Simulation summary

1. MnCdCl4 (C2/m), free-standing 2D crystal, 2 layers: r2SCAN calculated band-gap energy 3.05 eV
2. ZnMgGe2O6 (R3): PBE (remark: doubtful) directionally averaged hole effective mass (harmonic mean) 2.483 m0
3. galena (lead sulphide) (Fm-3m), (001) slab, 12.0 Å film: HSE06 calculated band-gap energy 1.92 eV; vs observed: bulk PbS (NaCl type, Fm-3m): band gap 0.42 eV (300 K, direct)
4. FeCrNb2 (P4/mmm), (110) slab, 4.3 Å film: PBEsol D(E) averaged from about 0.2 eV below to about 0.2 eV above E_F 1.286 states/eV per atom, electron spin polarization in an energy window around E_F -23.30 %, maximum local spin moment 1.218 Bohr magnetons
5. V2AlC MAX phase (P63/mmc), Sn substituting for Al, 1 in 8: PBEsol energy of substitution 0.49 eV
6. CdMgSSe (P3m1), (11-20) slab, 8.3 Å film: r2SCAN surface formation energy 0.46 J/m2
7. Bi2MnCa (P4/nmm), (100) slab, 6.8 Å film: PBE (remark: not the ground state) D(E) averaged from about 0.2 eV below to about 0.2 eV above E_F 0.678 states/eV per atom, electron spin polarization in an energy window around E_F 0.54 %, maximum local spin moment 3.082 Bohr magnetons
8. body-centered cubic magnesium metal: PBEsol D(E) averaged from about 0.4 eV below to about 0.4 eV above E_F 0.451 states/eV per atom, elastic constant C11 36.88 GPa, elastic constant C12 37.41 GPa, elastic constant C44 40.37 GPa
9. HgZnSSe (R3m), (11-20) surface, 6.2 Å film: PBE ionisation energy 5.72 eV
10. 1T-SnSSe: HSE06@PBE calculated band-gap energy 1.40 eV; vs observed: SnSSe (alloy, P-3m1): band gap 1.59 eV (nanostructure, diffuse reflectance)
11. RuTiO4 (Cmmm): CHGNet 0.3.0 (machine-learned potential) cell volume per atom 11.0 Å³/atom
12. TlCl (thallous chloride) (Fm-3m), (001) slab, 16.3 Å film: PBEsol conduction band minimum below the vacuum level 2.97 eV